Computed values

Crystal; Space group; System; experiment; Method; Calculated band gap [eV]
ordered PbSe0.5Te0.5(110) slab; P4/nmm, tetragonal; 9.4 Å film; bulk PbSe0.5Te0.5 (alloy, Fm-3m): band gap 0.3 eV (300 K, optical gap); HSE12; 1.30